Simulation summary

hexagonal InSbS₂ (space group P6̄m2) by DFT (PBE) → cell volume per atom 28.3 Å^3/atom
Na5InSe2S2 (space group P21) by PET-MAD-S 1.6 (machine-learned potential) → cell volume per atom 24.7 Å^3/atom
tetragonal titanium orthosilicate (space group I4̄), under biaxial strain of +0.5% in the (110) plane by PET-OMat-S (machine-learned potential) → cell volume per atom 21.0 Å^3/atom
alpha-lead(II) oxide by DFT-LDA → cell volume per atom 18.9 Å^3/atom [measured: volume = 19.83 Å³/atom (295 K, diffraction)]
Ga2NP (space group R3m), -2.4% uniaxial strain along [0001] by MACE-MPA-0 (machine-learned potential) → cell volume per atom 16.0 Å^3/atom
orthorhombic barium iodide by DFT (PBEsol) → cell volume per atom 39.3 Å^3/atom [measured: volume = 42.18 Å³/atom (diffraction)]
trigonal WMoS₃Se (space group P3m1) by PBE+D3(BJ) → cell volume per atom 17.9 Å^3/atom
rock-salt ZrC (space group Fm-3m) by DFT (PBE) → cell volume per atom 13.2 Å^3/atom [measured: volume = 12.98 Å³/atom (298 K, diffraction)]
Gd3NiGe2 (space group Pnma) by PBE+U → cell volume per atom 23.2 Å^3/atom
anti-CdCl2-type caesium oxide (space group R3̄m), external pressure of 2 GPa by PET-OMat-S (machine-learned potential) → cell volume per atom 31.3 Å^3/atom [measured: Cs2O (R-3m) at ambient pressure: volume = 33.10 Å³/atom (diffraction)]
TiSn3S4Se4 (space group C2/m) by DFT (r2SCAN) → cell volume per atom 24.7 Å^3/atom
monoclinic Nb₂AsP (space group Pc), uniaxial [001] strain of +1.5% by MACE-MPA-0 (machine-learned potential) → cell volume per atom 16.6 Å^3/atom
Ge5Si3C2 (space group R3m), +1.5% biaxial strain in the (0001) plane by DFT (PBEsol) → cell volume per atom 17.7 Å^3/atom
δ-tungsten mononitride (space group P6̄m2), under biaxial strain of +1% in the (0001) plane by DFT-LDA → cell volume per atom 10.1 Å^3/atom [measured: unstrained WN (P-6m2): volume = 10.23 Å³/atom (diffraction)]
ScMgGe (space group P63/mmc) by DFT (PBE) → cell volume per atom 19.2 Å^3/atom
In2GaP2As (space group I-4m2) by MACE-MPA-0 (machine-learned potential) → cell volume per atom 25.6 Å^3/atom
marcasite-type ruthenium diantimonide by AM05 → cell volume per atom 20.9 Å^3/atom [measured: volume = 21.05 Å³/atom (diffraction)]
trigonal W₄S₃Se₄Te (space group P3m1), external pressure of 0.5 GPa by r2SCAN+D3(BJ) → cell volume per atom 19.9 Å^3/atom
monoclinic Ta₂SbAsO₁₀ (space group Pm), external pressure of 10 GPa by DFT (r2SCAN) → cell volume per atom 12.5 Å^3/atom
hexagonal InGaS₂ (space group P6̄m2) by MACE-MPA-0+D3(BJ) (machine-learned potential) → cell volume per atom 24.3 Å^3/atom
rhombohedral Ti₅CN₄ (space group R3̄m) by GFN1-xTB (tight binding) → cell volume per atom 9.3 Å^3/atom
rhombohedral CoRuCu₄ (space group R3̄m) by DFT (PBEsol) → cell volume per atom 14.0 Å^3/atom
Au3Cu3Bi2 (space group Amm2) by DFT-LDA → cell volume per atom 17.8 Å^3/atom
rhombohedral perovskite cesium germanium triiodide, under biaxial strain of -0.5% in the (112̄0) plane by DFT (PBEsol) → cell volume per atom 41.2 Å^3/atom [measured: unstrained CsGeI3 (R3m): volume = 42.79 Å³/atom (293 K, diffraction)]
monoclinic Sc₄InAlN₆ (space group C2/m), uniaxial [001] strain of +2% by DFT (PBE) → cell volume per atom 11.4 Å^3/atom
rhombohedral AlBiO₃ (space group R3̄), under biaxial strain of +1.2% in the (0001) plane by MACE-MPA-0+D3(BJ) (machine-learned potential) → cell volume per atom 13.8 Å^3/atom
tetragonal In₂SbAs (space group P4̄m2) by DFT (PBE) → cell volume per atom 33.0 Å^3/atom
yttrium hafnate pyrochlore, uniaxial [110] strain of +1% by PET-OMat-S (machine-learned potential) → cell volume per atom 13.2 Å^3/atom
NbO2 (space group Pbcn) by DFT (PBE) → cell volume per atom 12.0 Å^3/atom [measured: NbO2 (I41/a): volume = 11.71 Å³/atom (diffraction)]
LuBa2Cu3O6 (space group P4/mmm), -1.6% biaxial strain in the (001) plane by DFT (r2SCAN) → cell volume per atom 14.3 Å^3/atom [measured: unstrained LuBa2Cu3O6 (P4/mmm): volume = 14.55 Å³/atom (diffraction)]
monoclinic TaNbCN (space group Cm), uniaxial [100] strain of -2.4% by DFT (PBE) → cell volume per atom 11.1 Å^3/atom
orthorhombic SnPbSTe (space group Pmn2₁), under biaxial strain of -3% in the (010) plane by rev-vdW-DF2 → cell volume per atom 28.3 Å^3/atom